Calculations on trigonal ordered In0.25Ga0.25Al0.5P [P3m1] (ε_biax = +1.5% in the (0001) plane) with PET-OMat-S (machine-learned potential) (remark: without LO-TO splitting) yield a highest-frequency Γ mode without LO–TO splitting of 427 cm⁻¹. Calculations on orthorhombic ordered PbZr0.5Ti0.5O3 [Imm2] with PBEsol yield a formation energy of -2.49 eV atom⁻¹. Calculations on YAg5 [P6/mmm] with AM05 yield an electronic density of states at the Fermi level N(EF) of 0.488 states/eV per atom. In the lab, HfO2 (monoclinic, P21/c) shows a smallest direct gap of 5.61 eV (powder, 300 K, diffuse reflectance). Calculations on tetragonal HfO2 with BLYP yield a calculated minimum vertical band gap of 4.581 eV. Calculations on rhombohedral Al2GaScSe6 [R3] with WC (remark: doubtful: it includes the strain energy of another functional's geometry) yield a formation energy of -0.91 eV atom⁻¹. Calculations on WMoS6 [Amm2] (+1.5% biaxial strain in the (001) plane) with rVV10 yield an electronic density of states near the Fermi level (within about 0.2 eV) of 0.299 states/eV per atom, a strain-induced change in total energy of 2.812 meV/atom and an average in-plane stress (σxx + σyy)/2 (tensile > 0) of 1.210 GPa. Calculations on rhombohedral AlGa6Sb7 [R3m] with PET-OMat-S (machine-learned potential) yield a bulk modulus K of 46 GPa. With r²SCAN, we obtain for Si2CGe [P3m1] an electronic density of states near the Fermi level (within about 0.2 eV) of 0.184 states/eV per atom and an average Fermi velocity of 4.720 10⁵ m/s. With rev-vdW-DF2, we obtain for tetragonal Br2Te [P42/mnm] (same cell size and shape as TeI2) a reciprocal of the direction-averaged inverse hole effective mass of 0.798 m_0. With GFN1-xTB (tight binding), we obtain for trigonal Al2AsGaP2 [P3m1] an average volume per atom of 21.9 Å3/atom. Calculations on tetragonal LaO4Ta [P4/mmm] (same cell size and shape as LuTaO4) with PBEsol yield an electron effective mass m* of 0.69 m_0. When CsCuO2 (Cmcm) is measured, a = 5.22, b = 12.19, c = 5.43 Å (diffraction, on the paper's own axes). Calculations on orthorhombic CsCuO2 [Cmcm] with PBEsol yield a length of lattice vector a of 5.260 angstrom, a b-axis length of 11.99 angstrom, a c-axis lattice parameter of 5.451 angstrom, a D_calc of 4.415 g/cm³, an average nearest-neighbor distance of 2.097 angstrom and a smallest first-neighbour distance of oxygen of 1.826 angstrom. With PBE, we obtain for Pt [Fm-3m] (remark: doubtful) an electronic density of states near the Fermi level (within about 0.4 eV) of 1.555 states/eV per atom. Calculations on a free-standing 2D crystal of ReSSe (same cell size and shape as WSSe) with r2SCAN+rVV10 (remark: doubtful) yield an electron work function of 4.37 eV. Calculations on tetragonal ordered Ga0.4Al0.6As [I-4m2] (ε_biax = +1.6% in the (001) plane) with CHGNet 0.3.0 (machine-learned potential) yield an average volume per atom of 23.6 Å3/atom. With GW (G₀W₀@PBE), we obtain for trigonal ordered Ga0.5Al0.5As0.5Sb0.5 [P3m1] (same cell size and shape as GaAlPSb) a calculated minimum vertical band gap of 1.023 eV. Calculations on tetragonal ordered Sc0.5Al0.5N [P4/mmm] (applied [100]–[001] shear of +3%) with PBEsol yield a calculated minimum vertical band gap of 0.500 eV. With r²SCAN, we obtain for LiRh [P-6m2] (-1% biaxial strain in the (0001) plane) an average volume per atom of 12.9 Å3/atom. Calculations on wurtzite-derived N2SiZn with PBEsol yield an average volume per atom of 10.3 Å3/atom. With HSE06@PBE, we obtain for monoclinic ordered Al0.75Ga0.25P [Cm] (+3.6% uniaxial deformation along [010], cell otherwise fixed) a calculated minimum vertical band gap of 2.183 eV. Calculations on monoclinic ordered AlAs0.75Sb0.25 [Cm] with SevenNet-0+D3(BJ) (machine-learned potential) yield a formation energy of -0.34 eV atom⁻¹. With PBE, we obtain for trigonal AuPdSn2 [P-31m] (under 6 GPa pressure) (remark: doubtful) an electronic density of states near the Fermi level (within about 0.4 eV) of 0.326 states/eV per atom. Calculations on monoclinic KS2Sb [C2/c] (applied [001]–[010] shear of +2.25%) with BLYP yield an electron effective mass m* of 0.50 m_0. In the lab, unstrained LiPZn (half-Heusler, F-43m) shows a band gap of 2.04 eV. Calculations on cubic LiPZn [F-43m] (ε_biax = -2% in the (001) plane) with HSE06@PBE yield a calculated bandgap of 1.82 eV. When unstrained ZrO2 (tetragonal, P42/nmc) is measured, the band gap is 5.8 eV. With HSE06@PBE, we obtain for ZrO2 [P42/nmc] (+2% biaxial strain in the (001) plane) a calculated bandgap of 5.65 eV. Calculations on MgY4ScRh2 [R-3m] with optB88-vdW (remark: doubtful: it includes the strain energy of another functional's geometry) yield a formation energy of -0.34 eV atom⁻¹. Calculations on monoclinic BrClCoH4O2 [Cm] (AFM, alternating (110) planes) with HSE06 yield a net spin moment of 0.00 Bohr magnetons per atom. With SCAN, we obtain for tetragonal FeGa2Te4 [P-42m] a net spin moment of 0.00 Bohr magnetons per atom. With PBE, we obtain for orthorhombic Li2O3Pb [Cmc21] a calculated minimum vertical band gap of 1.278 eV. Calculations on Ni3Cu [I4/mmm] with PBEsol yield a net spin moment of 0.37 Bohr magnetons per atom. Calculations on hexagonal ordered Ba0.5Sr0.5Au5 [P6/mmm] with LDA yield an electronic density of states near the Fermi level (within about 0.4 eV) of 0.370 states/eV per atom. Calculations on rhombohedral Cr3O7P [R3m] with PBEsol (remark: without LO-TO splitting) yield a highest-frequency Γ mode without LO–TO splitting of 1075 cm⁻¹.